Q: What does HSE06 hybrid DFT give for Nb<sub>2</sub>Mo<sub>5</sub> in I4/mmm, No. 139?
A: The electronic DOS in a window of about ±0.2 eV centered on the Fermi energy is 0.395 states/eV per atom.

Task: estimate the r2SCAN meta-GGA result for MgMoN2 in P63/mmc (+4.5% shear strain between [11-20] and [0001]).
Answer: computed minimum direct band gap 1.735 eV

Task: estimate the MS-PBEl result for Pd<sub>3</sub>Al<sub>5</sub> in Pmmm, No. 47.
Answer: volume 14.7 Å³ per atom

Q: What does rVV10 give for NbVS<sub>2</sub>Se<sub>2</sub> in P-3m1, No. 164 (no spin)?
A: The unit-cell edge length a is 3.395 Å, the cell length c is 12.13 Å, the density is 5.020 g/cc and the average nearest-neighbour interatomic distance is 2.509 Å.

Q: What does HSE06+D3(BJ) give for C<sub>7</sub>H<sub>8</sub>P<sub>2</sub>O<sub>2</sub> in P-1, No. 2?
A: The computed minimum direct band gap is 1.803 eV.

Task: estimate the rVV10 result for Zr2TiS2Se4 in P3m1 (+2% biaxial strain in the (0001) plane, other dimensions held).
Answer: ΔE vs. the undeformed cell 7.460 meV/atom and avg. in-plane stress (+ = tension) 2.467 GPa

Task: estimate the DFT (PBEsol) result for FeAl in Pm-3m, No. 221 (+2% uniaxial strain along [110]).
Answer: volume 11.6 Å³ per atom
When unstrained FeAl (Pm-3m) is measured, the volume is 12.32 Å³/atom (diffraction).

Q: What does MS2 give for W4S3Se5 in Pm (+1.6% biaxial strain in the (001) plane)?
A: The average electron effective mass is 0.46 m₀.

Task: estimate the PET-OMat-S (machine-learned potential) result for Y<sub>2</sub>ScZn<sub>6</sub>Al<sub>6</sub> in Fmmm, No. 69.
Answer: volume 18.2 Å³ per atom

Q: What does PBEsol+U give for In<sub>2</sub>MnZnF<sub>6</sub> in Fm-3m, No. 225?
A: The compression modulus is 78 GPa.

Q: What does HSE06 hybrid DFT give for MgAl<sub>2</sub>Te<sub>4</sub> in Ama2, No. 40 (on the lattice of MgGa2Te4)?
A: The computed minimum direct band gap is 1.756 eV.

Q: What does DFT (PBEsol) give for ordered Cu<sub>2</sub>Al<sub>0.5</sub>Ga<sub>0.5</sub> in Pmmm, No. 47?
A: The volume is 12.3 Å³ per atom.

Task: estimate the AM05+U result for ZrO2 in P3121 (on the lattice of TiO2).
Answer: harmonic average of the effective mass of holes over crystal directions 3.034 m₀

Task: estimate the r²SCAN-L result for MnWP2 in P63/mmc (remark: doubtful).
Answer: formation energy from the elements -0.49 eV/atom

Task: estimate the r²SCAN+rVV10 result for Ti2MnFeIr2Al2 in P-4m2 (remark: doubtful).
Answer: elastic stiffness constant C<sub>44</sub> 137.5 GPa, element-resolved orbital moment for the most magnetic element 0.055 Bohr magnetons, ν<sub>VRH</sub> 0.312, longitudinal wave speed c<sub>L</sub> in a polycrystal 5.233 km/s, transverse elastic wave velocity in the polycrystal 2.736 km/s and Debye temperature from elastic constants 379.8 K

Task: estimate the HSE06 hybrid DFT result for Li<sub>4</sub>RhAg<sub>3</sub> in R-3m, No. 166.
Answer: formation energy from the elements -0.16 eV/atom

Q: What does OFR2 give for ordered Ta<sub>1.5</sub>Nb<sub>0.5</sub>Ru in P-1, No. 2 (remark: doubtful: it includes the strain energy of another functional's geometry)?
A: The formation energy from the elements is -0.26 eV/atom.

Q: What does MACE-MPA-0 (machine-learned potential) give for Na<sub>2</sub>PbSnO<sub>4</sub> in P-6m2, No. 187?
A: The lowest zone-centre optic mode frequency (negative when imaginary) is 46.24 cm^-1.

Q: What does r2SCAN meta-GGA give for Ba<sub>2</sub>HfZrF<sub>12</sub> in C222, No. 21 (+0.5% biaxial strain in the (100) plane)?
A: The volume is 14.9 Å³ per atom.

Q: What does DFT (PBEsol) give for Pd<sub>2</sub>Cu<sub>2</sub>Sn in C2/m, No. 12 (remark: without LO-TO splitting)?
A: The highest Γ-point phonon frequency is 206 cm^-1.

Q: What does HSE06 hybrid DFT give for MnCoGe in P6<sub>3</sub>/mmc, No. 194 (-2.25% uniaxial strain along [11-20], other dimensions held)?
A: The electronic DOS in a window of about ±0.2 eV centered on the Fermi energy is 0.264 states/eV per atom, the spin polarization near the Fermi level is -16.17 % and the maximum local spin moment is 3.930 Bohr magnetons.
Measurements on MnCoGe (hexagonal Ni2In-type, P63/mmc) find an ordered moment of 2.4 μB (for Mn, NMR).

Task: estimate the DFT (PBEsol) result for AcCd<sub>2</sub>BiO<sub>6</sub> in R3, No. 146 (-1.2% biaxial strain in the (0001) plane) (remark: doubtful).
Answer: harmonic average of the effective mass of holes over crystal directions 2.571 m₀

Task: estimate the DFT (PBEsol) result for Cs<sub>2</sub>KRhF<sub>6</sub> in Fm-3m, No. 225.
Answer: average electron effective mass 2.08 m₀

Task: estimate the r2SCAN meta-GGA result for MnRu2Li in R-3m.
Answer: electronic DOS in a window of about ±0.4 eV centered on the Fermi energy 0.952 states/eV per atom and maximum local spin moment 2.344 Bohr magnetons